DFT results

When the (11-20) facet of α-trimagnesium dibismuthide in No. 164 (4.7-Å-thick slab) is calculated with DFT-r2SCAN, the electron affinity is 3.37 eV.
When the (110) facet of cubic InCdNiLi in No. 216 (9.0-Å-thick slab) is calculated with DFT-PBE, the work function Φ is 4.10 eV.
We ran DFT-PBEsol on aluminium and found that its electronic density of states near the Fermi level (within about 0.4 eV) is 0.395 states/eV per atom.
We ran MACE-MPA-0+D3(BJ) (machine-learned potential) on monoclinic AlGa5P2As4 in No. 6 and found that its shear modulus (VRH average) is 39.27 GPa, its E_VRH is 101.5 GPa, its Poisson's ratio from the Hill-averaged bulk and shear moduli is 0.292 and its empirical-model Hv is 5.930 GPa.
When Cd_Al in aluminium arsenide (1/27 substitution) is calculated with DFT-r2SCAN (remark: doubtful), the total spin moment per cell is 0.248 Bohr magnetons and the largest local spin magnetic moment μ_spin is 0.017 Bohr magnetons.
When Mn_Ti in tetragonal TaTiO4 in No. 109 (with 25% manganese) is calculated with DFT-PBE, the lattice constant a is 6.726 Å, the c-axis lattice parameter is 6.120 Å, the average distance from the dopant site to its 6 nearest neighbors is 2.119 Å and the relative change in volume per atom is 0.488 %.
We ran PET-MAD-S 1.6 (machine-learned potential) on Al_Sn in orthorhombic ordered Sn0.125Si0.375Ge0.5 in No. 38 (-2% biaxial strain in the (001) plane, 1/4 doping) and found that its energy of substitution is -0.39 eV.
When monoclinic ordered GaAl0.5In0.5O3 in No. 8 is calculated with SevenNet-l3i5 (machine-learned potential), the K0 is 146 GPa.
We ran HSE06@PBE on trigonal Ga2AlIn3N6 in No. 157 and found that its computed min. direct gap is 1.468 eV.
We ran SevenNet-l3i5 (machine-learned potential) on the (100) surface of TiVO4 in P-421m (6.8 Å film) and found that its γ_surf is 0.74 J/m^2.
When monoclinic NiPdGeSi in No. 6 is calculated with DFT-PBEsol, the electronic density of states near the Fermi level (within about 0.4 eV) is 0.291 states/eV per atom.
When the (110) facet of L10 iron platinum (7.6-Å-thick slab) is calculated with DFT-PBE, the electronic density of states near the Fermi level (within about 0.2 eV) is 1.098 states/eV per atom, the DOS spin polarization near EF is -51.47 % and the largest local spin magnetic moment μ_spin is 3.087 Bohr magnetons.
When monoclinic CdNiSb4 in No. 14 is calculated with PET-OMat-S (machine-learned potential), the lowest ω_opt(Γ) (< 0 if imaginary) is 16.99 1/cm.
We ran PET-OMat-S (machine-learned potential) on neutral V_Se in tetragonal ordered CdS0.5Se0.5 in No. 115 (relative to the pure elements, supercell of 32 atoms) and found that its E_f is 2.65 eV.
When neutral V_Ti in cubic ordered BaZr0.5Ti0.5O3 in No. 225 (supercell size: 40 atoms) is calculated with DFT-r2SCAN (remark: doubtful: the moment doesn't fit the electron count, so bands are partly filled on this k-mesh), the computed widest band gap in the vicinity of the Fermi level is 1.858 eV and the computed energy gap between occupied and unoccupied states is 0.000 eV. In the lab, undoped BaZr0.5Ti0.5O3 (alloy, Pm-3m) shows a band gap of 3.3 eV (diffuse reflectance).
We ran HSE03 on monoclinic Ga6P5As in No. 8 and found that its computed widest band gap in the vicinity of the Fermi level is 1.225 eV and its computed energy gap between occupied and unoccupied states is 1.225 eV.